r2SCAN run on Sn₄GeSbI (space group F222, no. 22), (013)-oriented surface finished: surface energy per unit area = 0.25 J/m^2
G0W0@r2SCAN run on TlGeO₃ (space group Pm3̄m, no. 221) finished: reduction in band dispersion at EF by G₀W₀ corrections to r²SCAN = -6 %, occupied bandwidth from G₀W₀ on top of r²SCAN = 12.62 eV, G0W0 quasiparticle weight at the Fermi level (r2SCAN starting point) = 0.63
G0W0@r2SCAN run on NbIn₄ (space group Im3̄m, no. 229), start: r²SCAN finished: G0W0 electron lifetime at 2 eV = 7.8 fs, hot-electron inelastic mean free path at 2 eV calculated with G0W0 = 3.1 nm, inelastic lifetime τ of 2 eV holes in the G0W0 approximation = 2.4 fs, inelastic mean free path (IMFP) of 2 eV holes from G₀W₀ = 1.6 nm, hot-electron inelastic mean free path at 5 eV calculated with G0W0 = 1.4 nm
r2SCAN run on Ba₂Ti₂Fe₂As₄O (space group I4/mmm, no. 139) finished: cell volume per atom = 20.7 Å³ per atom; vs measured: volume = 20.16 Å³/atom (298 K, diffraction)
phonons alone in r2SCAN, at 300 K run on Pd3Zn4 (space group Immm), spin-orbit: if heavy finished: resistivity due to phonon scattering at 300 K, calculated with the r2SCAN functional and any correction for spin-orbit interaction = 6.53 uOhm cm, electron MFP at 300 K (r²SCAN, incl. SOC correction if any) = 18.8 nm
PBEsol run on Os₄GaSi₃ (space group P4/mmm, no. 123), (103)-oriented surface finished: surface energy per unit area = 2.26 J/m^2
r2SCAN run on CaY₇N₈ (space group Fm3̄m, no. 225), spin-orbit: if heavy finished: ω_log (r2SCAN, with any SOC correction) = 33.4 meV, λ × mean-squared phonon energy from r2SCAN (SOC correction included, if any) = 295 meV²
r2SCAN, from the Fermi surface run on MgScTe2 (space group Pmma) finished: average plasma frequency = 2.76 eV
an independent-particle absorption spectrum (r2SCAN, shifted to HSE06's gap) run on Ge2Se3 (space group Cmcm) finished: computed energy of the absorption threshold above the fundamental gap = 0.40 eV, refractive-index anisotropy at 589 nm = 0.259, refractive index n (λ = 589 nm) = 3.03
r2SCAN run on Li₄MgZn₁₂Ga₁₂ (space group I4̄3m, no. 217) finished: ΔHf = -0.09 eV atom⁻¹
r2SCAN+rVV10 run on Zr₂Co₂SnTe (space group R3m, no. 160) finished: κph,a (300 K, r2SCAN BTE) = 16.53 W/(m·K), phonon thermal conductivity along b at 300 K from r²SCAN Boltzmann transport calculations = 16.53 W/(m·K), c-axis phonon thermal conductivity κph at T = 300 K (Boltzmann transport equation, r²SCAN meta-GGA) = 17.32 W/(m·K), cutoff MFP giving half of the total lattice thermal conductivity at 300 K by the BTE with the r2SCAN meta-GGA = 43.2 nm, κL (avg., isotopically pure, 300 K, r2SCAN-BTE) = 17.78 W/(m·K), 4ph scattering rate Γ_4ph normalised by the total rate for heat-carrying modes at 300 K (BTE with r2SCAN force constants) = 4.1 %
Boltzmann equation in r2SCAN run on BeAlSiO₃N (space group P2₁/m, no. 11), temperature: 300, grain: 20 finished: lattice thermal conductivity (κxx + κyy + κzz)/3 at 300 K (r2SCAN, BTE) = 78.66 W/(m·K), smallest principal value of the lattice thermal conductivity tensor at 300 K from the Boltzmann transport equation with r²SCAN = 52.49 W/(m·K), ratio of κL in the most conductive direction to that in the least conductive at 300 K (Boltzmann transport, r²SCAN) = 2.41, r2SCAN BTE mode-averaged phonon linewidth normalized by frequency at 300 K = 0.40 %, ratio of coherence conductivity κc to total lattice thermal conductivity κL at 300 K (BTE with the r2SCAN functional) = 0.00 %, direction-averaged κL (r2SCAN, 300 K, 20 nm grains) = 17.4 W/(m·K)
Boltzmann equation in PET-OMat, on a structure that the potential relaxed and DFT didn't run on Na₃Mg₅V₂O₇F₃ (space group P4/mmm, no. 123), temperature: 300 finished: wave-like tunneling fraction of κL at 300 K from the Boltzmann transport equation with a machine learning potential = 10.21 %, proportion of heat-carrying phonon scattering due to 4-phonon interactions at 300 K (Peierls-Boltzmann equation, machine-learning force field) = 13.5 %, phonon mean free path at 50% cumulative lattice thermal conductivity at 300 K (BTE, machine-learning potential) = 8.9 nm, lattice thermal conductivity κa at 300 K (Boltzmann transport, ML potential) = 9.49 W/(m·K), MLIP-based phonon thermal conductivity in the b direction at 300 K from Boltzmann transport theory = 9.49 W/(m·K), MLIP-based BTE lattice thermal conductivity along c at 300 K = 3.29 W/(m·K)
r2SCAN, averaged at 300 K, over all directions run on Ca₂InGa₂GeSi₂O₁₂F (space group P2₁/m, no. 11) finished: avg. mh* = 3.59 m0
r2SCAN run on Si₃As₄ (space group C2/m, no. 12) finished: volumetric mass density = 3.48 g/cc, decomposition energy (negative if stable) = 45 meV/atom, cohesive energy per atom = 3.71 eV atom⁻¹
r2SCAN run on beta-NaFeO2-type MgSiN₂ finished: volumetric mass density = 3.16 g/cc, decomposition energy (negative if stable) = -216 meV/atom, cohesive energy per atom = 5.36 eV atom⁻¹; vs measured: density = 3140 kg/m³ (ceramic, 300 K)
revTPSS run on KGaSe₂ (space group C2/c, no. 15) finished: ΔHf = -1.01 eV atom⁻¹
r2SCAN run on Sc₂RuAl (space group P4/mmm, no. 123), (102)-oriented surface finished: surface energy per unit area = 1.69 J/m^2
r2SCAN+rVV10 run on NaGaTe2 (space group I4/mcm), (110) surface (remark: may be polar) finished: surface energy per unit area = 0.71 J/m^2
HSE06 run on Cs3RbPb2Si2 (space group P1) finished: computed electronic band gap = 1.19 eV
HSE06 run on LuNbO₄ (space group I4₁/amd, no. 141) finished: cell volume per atom = 14.1 Å³ per atom
r2SCAN+U run on LiNiCr(PO₄)₂ (space group Pc, no. 7) finished: bulk modulus B0 = 100 GPa
AMSET without the carriers' screening of phonons (r2SCAN's bands fitted to HSE06's, with spin-orbit coupling) run on HgZn₂Sb₃ (space group P2₁/c, no. 14) finished: ratio of POP to total scattering rate for holes in the pristine crystal at T = 600 K = 89 %, p-type power factor anisotropy at 600 K (AMSET, best-axis peak over worst-axis value at the same doping) = 7.7, p-type PF_max (AMSET, best axis, 600 K) = 78.2 μW/(cm K²), σ (p = 10¹⁹ cm⁻³, 600 K, AMSET) = 92 S/cm, hole drift mobility μ computed using AMSET at a carrier density of 10¹⁹ cm⁻³ and 600 K = 57 cm² V⁻¹ s⁻¹
r2SCAN run on Na₂YS₂ (space group P3̄m1, no. 164) finished: cell volume per atom = 26.7 Å³ per atom